| crystal | symmetry | system | method | remark | mean atomic volume [Å3/atom] | measured |
|---|---|---|---|---|---|---|
| TiRu2IrAl2 | Cmmm | - | HSE06 | - | 13.6 | - |
| Ta5NbCd3Ag | Amm2 | - | r2SCAN | - | 18.7 | - |
| HgNi | Pm-3m | -0.75% biaxial strain in the (001) plane | HISS | - | 14.9 | unstrained HgNi (P4/mmm): volume 13.98 Å³/atom (diffraction) |
| AlIn3P3Sb | Pm | - | PET-OMat-S (machine-learned potential) | - | 27.1 | - |
| Ti2Pt2S3Se5 | Pm | [001] axis strained uniaxially by +0.75% | HSE06+D3(BJ) | - | 19.5 | - |
| NbIrTiAl | F-43m | - | OFR2 | not the ground state | 15.6 | - |
| TaMo6 | R-3m | - | HSE06 | - | 15.7 | - |
| defect chalcopyrite CdGa2S4 | I-4 | - | LDA | - | 21.5 | volume 22.37 Å³/atom (diffraction) |